Simulation summary

Compound, Symmetry, System, Theory, Remark, V/N [Å³ per atom], lab value
BiSbTe3, Pmc21, +0.8% biaxial strain in the (001) plane, PBE+D3(BJ), -, 32.7, -
zinc(II) sulfide, "P6_3mc, hexagonal", P63mc (form 1) before relaxation, Stillinger-Weber (force field), -, 19.8, "volume 19.78 Å³/atom (16-layer polytype, diffraction)"
Nb8AsP7, "C2, monoclinic", (001) in-plane biaxial strain of +0.75%, PBE, -, 16.4, -
barium disulfide, "Cmce, orthorhombic", -, r2SCAN+D3(BJ), -, 30.1, BaS2 (C2/c): volume 29.04 Å³/atom (diffraction)
hexagonal-diamond germanium, -, -, PBEsol, -, 22.8, "Ge (Fd-3m): volume 22.64 Å³/atom (298 K, diffraction)"
Ni2TeO, P4/mmm, -, PBEsol, not the ground state, 14.3, -
HfAl, P4/mmm, -, PBEsol, -, 18.3, -
CdSbSnBr, Pmmn, -1.5% uniaxial strain along [010], SevenNet-l3i5 (machine-learned potential), -, 29.8, -
zinc-blende SiGe, -, under 4 GPa, PET-OMat-S (machine-learned potential), -, 20.9, -
Fe4MgPb, "P-6m2, hexagonal", under 10 GPa, EAM (force field), -, 15.4, -
CrWN2, "P-3m1, trigonal", -2% [0001] uniaxial strain, SevenNet-l3i5 (machine-learned potential), -, 9.1, -
SnGeO4, P321, at 0.5 GPa, PBEsol, -, 20.1, -
Sc2NiFeO6, "R3, rhombohedral", -, PET-OMat-S (machine-learned potential), -, 11.0, -
Ge7Si5, "P3m1, trigonal", -, SevenNet-l3i5 (machine-learned potential), -, 22.3, -
Tl, Im-3m, -, r2SCAN+rVV10, -, 29.3, volume 29.25 Å³/atom (diffraction)
WMo3Se5Te3, "P3m1, trigonal", -, rev-vdW-DF2, -, 22.2, -